DFT results

A free-standing 2D crystal of Mo2S3Se [Cm] (layer count 2) was studied in HSE06@PBE (remark: doubtful), where its electron affinity equals 3.6 eV.

A neutral missing Mo atom (Va(Mo)) in VMoN2 [P63/mmc] (relative to the pure elements, supercell of 32 atoms) was studied in PBE (remark: doubtful: it includes the strain energy of another functional's geometry), where its formation enthalpy equals 1.7 eV.

Within LDA, F at the O position (F(O)) (next to 2 Ge and 1 Zr) in Zr2TiGeO8 [Pmmm] (1/24 substitution) (remark: doubtful: it includes the strain energy of another functional's geometry) is found to have an energy of substitution of -0.2 eV.

Within PBEsol, copper antimony disulphide [Pnma] is found to have a volume of 20 A^3/atom. In experiments on CuSbS2 (Pnma), the volume is 20.70 Å³/atom (diffraction).

Within PBEsol, neutral Ge on the Sn site (Ge(Sn)) (site 2 of 2) in Si2SnGe [Pmm2] (supercell of 24 atoms) is found to have an average outward movement of the atoms coordinating the defect site of -0.132 Å and a maximum host-atom displacement Δr_max of 0.139 Å.

Sb at the Ge position (Sb(Ge)) in Ca4GeN4 [P21/c] (1/4 substitution) was studied in r²SCAN (remark: doubtful), where its net spin magnetisation per cell equals 0.377 Bohr magnetons and its largest local spin magnetic moment μ_spin equals 0.013 Bohr magnetons.

WMoTe4 [Cm] was studied in r2SCAN+D3(BJ), where its mean spacing of neighbouring layers equals 7.078 Å.

Within r²SCAN, Mg3Ni18Pt2B6 [Fmm2] (middle one of the dopant pairs) is found to have an energy change ΔE on forming the pair from isolated defects of -0.082 eV.

Within PBE, TiVGe2Si2 [F222] is found to have a lattice parameter a of 4.828 Å, a unit-cell edge length b of 8.345 Å, a unit-cell parameter c of 8.600 Å, a crystal density of 5.756 g/cc, a mean distance to the closest neighbouring atom of 2.556 Å and a minimum distance between any two atoms of 2.549 Å.

Within PBE+D3(BJ), ScSbSe2Te [R3m] is found to have a volume of 27 A^3/atom.

Within PBE+D3(BJ), CaFCl [P3m1] is found to have a volume of 20 A^3/atom. As measured, CaFCl (P4/nmm) has a volume of 17.23 Å³/atom (diffraction).

Within PBEsol, a (1 1 0)-oriented TiCrH surface [Amm2] (5.0 Å thin film) (remark: doubtful) is found to have a surface formation energy of 2.1 J/m².

Within r2SCAN+D3(BJ), K2MgZnF6 [Fm-3m] is found to have a calculated electronic band gap of 6.6 eV.

a (0 1 0)-oriented GdYGe2 surface [Amm2] (4.3 Å thin film) was studied in PBEsol, where its largest local spin magnetic moment μ_spin equals 7.048 Bohr magnetons.

The (100) surface of ZrO2 [P42/nmc] (7.1 Å film) was studied in PBE, where its calculated electronic band gap equals 3.4 eV. Experiment gives bulk ZrO2 (tetragonal, P42/nmc) a band gap of 5.8 eV.

Within LDA, a (11-20)-oriented Cd2Zn3S3Se2 surface [R3m] (5.9 Å thin film) is found to have an ionization potential (IP) of 6.1 eV.

Within PBE, SrSi2 [P4332] is found to have a Hill shear modulus of 30.94 GPa, a Hill-averaged Young's modulus of 78.93 GPa, an elastic modulus C11 of 82.36 GPa, an elastic modulus C12 of 46.67 GPa, an elastic modulus C44 of 44.73 GPa and a polycrystalline Poisson's ratio ν (Hill average) of 0.275.

CoPtNi [Imm2] was studied in EAM (force field) (remark: without LO-TO splitting), where its highest phonon wavenumber at q = 0 (without LO–TO splitting) equals 259 1/cm.

A neutral interstitial H atom (H(i)) in Sr2CaF6 [P-3m1] (supercell of 36 atoms) was studied in LDA, where its maximum host-atom displacement Δr_max equals 0.018 Å.

A free-standing 2D crystal of BiInSe3 [R3m] (layer count 2) was studied in r2SCAN+D4, where its calculated minimum direct band gap equals 1.318 eV.

A sheet of NaNbCl6 [P21/c] (2 layers) was studied in PBE+D3(BJ), where its calculated minimum direct band gap equals 2.288 eV.

a (1 1 0)-oriented ZrSSe surface [Imma] (8.0 Å thin film) was studied in PET-OMat-S (machine-learned potential), where its surface formation energy equals 0.4 J/m².

A neutral interstitial O atom (O(i)) in 1T-titanium(IV) selenide (supercell of 27 atoms, under titanium-rich conditions) was studied in LDA (remark: doubtful: it includes the strain energy of another functional's geometry), where its formation enthalpy equals -1.7 eV.

TiPtSe4 [P-3m1] was studied in PBE+D3(BJ), where its DOS near E_F (about ±0.4 eV) equals 0.311 states/eV per atom.

Within MACE-MPA-0+D3(BJ) (machine-learned potential), Li4InGa3Se8 [R3m] is found to have a Hill shear modulus of 13.95 GPa, a Hill-averaged Young's modulus of 37.20 GPa, an elastic modulus C11 of 61.65 GPa, an elastic modulus C12 of 29.43 GPa, an elastic modulus C13 of 21.55 GPa and an elastic modulus C33 of 67.16 GPa.

a (0 1 0)-oriented stannous sulfide surface [Pnma] (8.0 Å thin film) was studied in r²SCAN, where its electron affinity equals 4.0 eV. Measurements on SnS (Pnma) find an electron affinity of 3.65 eV (single crystal, 300 K, XPS and IPES).

a (1 1 0)-oriented TaMn2Al surface [Fm-3m] (6.3 Å thin film) was studied in SevenNet-l3i5 (machine-learned potential), where its surface formation energy equals 2.0 J/m².

I at the Br position (I(Br)) in zirconium(III) bromide [P63/mcm] (doped with 5.56% iodine) was studied in PBE+D3(BJ), where its lattice parameter a equals 6.781 Å, its unit-cell parameter c equals 6.207 Å, its ⟨d⟩ from the doped site to its 2 NNs equals 2.879 Å and its per-atom volume change ΔV/V_0 equals 2.008 %.

The (11-20) surface of InGaNSb [R3m] (7.8 Å film) was studied in MACE-MPA-0 (machine-learned potential), where its surface formation energy equals 0.3 J/m².

Ga5P4As [Cm] was studied in MACE-MPA-0+D3(BJ) (machine-learned potential), where its Hill shear modulus equals 41.52 GPa, its Hill-averaged Young's modulus equals 107.0 GPa, its polycrystalline Poisson's ratio ν (Hill average) equals 0.288, its empirical-model Hv equals 6.270 GPa, its longitudinal sound speed in the polycrystalline material equals 5.643 km s⁻¹ and its isotropic aggregate V_S equals 3.077 km s⁻¹.

Bi4Sb2Te9 [C2/m] was studied in r2SCAN+D3(BJ), where its electron band mass equals 0.13 m_0.

Within SevenNet-l3i5 (machine-learned potential), Co2NiCu [I4/mmm] is found to have a ΔE_f of 0.0 eV/atom.